DFT results

compound; symmetry; system; method; remark; result; measured
MgV2O4; I4_1/amd; -; CAM-B3LYP; -; maximum atom-resolved spin moment 1.810 Bohr magnetons; ordered moment = 0.7 μB (for V, neutron diffraction)
UAu2; Cmmm; +3% isotropic strain within the (001) plane; PBEsol; doubtful: the result may have an error that comes from the set-up or the analysis; maximum atom-resolved spin moment 2.238 Bohr magnetons; unstrained UAu2 (P6/mmm): ordered moment = 1 μB (for U, 2 K, magnetometry and neutron diffraction)
Cu2CrSiSe4; Pmn2_1; +3.6% isotropic strain within the (100) plane; HSE06; -; maximum atom-resolved spin moment 3.698 Bohr magnetons; -
LiFeSn2O6; R3; up-up-down magnetic order; SCAN+rVV10; -; "maximum atom-resolved spin moment 4.105 Bohr magnetons; energy relative to the FM-initialized state 0.108 meV per Fe atom"; -
HgMn6Se7; I-4m2; -; r2SCAN; -; maximum atom-resolved spin moment 4.494 Bohr magnetons; -
KFeF6; R-3; -; RS-DDH; -; maximum atom-resolved spin moment 2.832 Bohr magnetons; -
Ti2Si2O7; C2/m; +1.5% uniaxial strain along [010]; HSE06; doubtful: the run may have ended in a false, metastable or unconverged electronic or spin state; maximum atom-resolved spin moment 0.877 Bohr magnetons; -
CsRbCdNiF6; F-43m; ↑↓↑↓ spin stacking of (001) planes; HISS; -; maximum atom-resolved spin moment 1.821 Bohr magnetons; -
ErAlH6; R-3m; -; HSE06; -; maximum atom-resolved spin moment 2.943 Bohr magnetons; -
C10H14N4NiO10; P-1; -; HSEsol; -; maximum atom-resolved spin moment 1.748 Bohr magnetons; -
Li14Mn2O9; P-3; under biaxial strain of +3% in the (0001) plane, other dimensions fixed; HISS; -; "maximum atom-resolved spin moment 4.161 Bohr magnetons; strain-induced change in total energy 9.416 meV/atom; average in-plane stress (tensile positive) 5.051 GPa"; -
Pb4MnSe4Te; I-4; -; LDA; -; maximum atom-resolved spin moment 4.037 Bohr magnetons; -
MnCr6Ga6; Immm; -; r2SCAN; -; maximum atom-resolved spin moment 3.934 Bohr magnetons; -
C10H2CuF12O4; P-1; at p = 3 GPa; HSE06+D3(BJ); -; maximum atom-resolved spin moment 0.717 Bohr magnetons; -
EuZnSbF; P4/nmm; +1.5% shear deformation between [001] and [100]; HSE06; -; maximum atom-resolved spin moment 6.718 Bohr magnetons; -
BaIrPbO6; P312; -; HSE06; -; maximum atom-resolved spin moment 1.570 Bohr magnetons; -